Computed values

HSE06@PBE gives zincblende CdS in F4̄3m a calculated band gap of 2.05 eV. Experimentally, CdS (F-43m) has a band gap of 2.4 eV (zincblende, 300 K, direct).
HSEsol gives the (10-10) surface of wurtzite BP in P63mc (13.9 Å film) a calculated band gap of 1.18 eV. Measurements on bulk BP (adamantine, F-43m) find a band gap of 2.0 eV (300 K).
DFT-LDA predicts that the (001) surface of LiAlO2 in P41212 (4.7 Å film) has a calculated band gap of 3.49 eV.
PBE0 predicts that ordered ZnS₀.₅Te₀.₅ in P3m1 has a calculated band gap of 1.97 eV. Experimentally, ZnS0.5Te0.5 (alloy) has a band gap of 2.36 eV.
rev-vdW-DF2 predicts that Pb₂Sn₂SeS₃ in Fmm2 has a calculated band gap of 0.00 eV.
DFT (PBEsol) predicts that CoPd₃Ge₂Si₂ in Pm has a calculated band gap of 0.00 eV.
r2SCAN+rVV10 predicts that the (112̄0) Hf₂Zr₂C₃N surface in R3̄m (4.9 Å film) has a calculated band gap of 0.00 eV.
HSE06@PBE predicts that the (110) zincblende BeS surface (10.3 Å film) has a calculated band gap of 3.95 eV. In experiments on bulk BeS (F-43m), the band gap is 5.5 eV.
hybrid DFT (HSE06) gives the (010) surface of ScAlN2 in C2/m (7.6 Å film) a calculated band gap of 1.78 eV.
DFT (PBEsol) predicts that the (010) HfSiO₄ surface in Cmmm (6.5 Å film) has a calculated band gap of 2.06 eV. In experiments on bulk HfSiO4 (amorphous), the band gap is 6.0 eV.
r2SCAN+rVV10 predicts that MnPS₃ in C2/m (remark: not the ground state) has a calculated band gap of 0.76 eV. Experiment gives it an optical gap of 2.94 eV (with localised transitions between d levels at lower energies, at 5 K).
DFT (PBEsol) gives GeSb2Se2Te2 in R3m a calculated band gap of 0.27 eV.
hybrid DFT (HSE06) gives MgS in F-43m a calculated band gap of 4.45 eV.
PBE0@PBE gives a sheet of γ-GaSe in R3m (3 layers) a calculated band gap of 2.56 eV. In the lab, GaSe (R3m) shows a band gap of 3.0 eV (film, doped, 2 layers, 77 K, Scanning tunnelling spectroscopy).
HSE06@PBE gives the (010) BeHgZnTe₃ surface in Cm (4.3 Å film) a calculated band gap of 2.70 eV.
DFT (PBEsol) predicts that CuCd₂ScS₄ in I4̄2m has a calculated band gap of 1.35 eV.
r2SCAN+D3(BJ) predicts that a freestanding sheet of ScTaS₆ in Pm (1 layer) has a calculated band gap of 0.00 eV.
DFT (PBEsol) predicts that Ti₂CSi in Pmc2₁ has a calculated band gap of 0.00 eV.
HSE06@PBE gives InAl3O6 in R3 a calculated band gap of 5.42 eV.
DFT (PBE) predicts that the (010) surface of C54 TiGe2 in Fddd (10.7 Å film) has a calculated band gap of 0.00 eV. Measurements on bulk TiGe2 (Fddd) find a band gap of 0 eV (metallic, no gap).
DFT (PBEsol) predicts that RbSbF₆ in R3̄ has a calculated band gap of 5.10 eV.
DFT (PBEsol) gives the (112̄0) VSiC₂ surface in P3m1 (6.2 Å film) a calculated band gap of 0.00 eV.
PBE0@PBE gives Cd₆Te₅Se in P31m a calculated band gap of 1.93 eV.
HSE06@PBE predicts that the (110) zincblende Si₀.₅Ge₀.₅ surface (3.9 Å film, hydrogen-capped) has a calculated band gap of 2.86 eV. Experimentally, Si0.5Ge0.5 (alloy, amorphous) has an optical gap of 1.43 eV (film, hydrogenated a-Si,Ge:H, about 50 at.% Ge, magnetron sputtered, Tauc plot).
HSE06@PBE predicts that the (112̄0) Mg₂AsI surface in R3m (11.2 Å film) has a calculated band gap of 1.93 eV.
HSE06@PBE predicts that MgZnSiGeO₆ in R3 has a calculated band gap of 5.31 eV.
DFT (r2SCAN) gives K₂CdZnBi₂ in P6̄m2 a calculated band gap of 0.00 eV.
HSEsol gives Si₂Sb₃AsO₁₄ in P3 a calculated band gap of 3.68 eV.
DFT (PBE) gives a freestanding sheet of ordered Sn₀.₅Ge₀.₅Se in Pmc2₁ (1 layer) a calculated band gap of 1.11 eV.
PBE0@PBE gives a freestanding sheet of ordered InSe₀.₅S₀.₅ in R3m (4 layers) a calculated band gap of 1.92 eV.
DFT-LDA predicts that the (110) surface of anatase HfO2 in I41/amd (7.1 Å film) has a calculated band gap of 3.24 eV. Experimentally, bulk HfO2 (monoclinic, P21/c) has a band gap of 5.7 eV.
DFT (PBEsol) predicts that Sc4Al3GaO12 in R3 has a calculated band gap of 4.31 eV.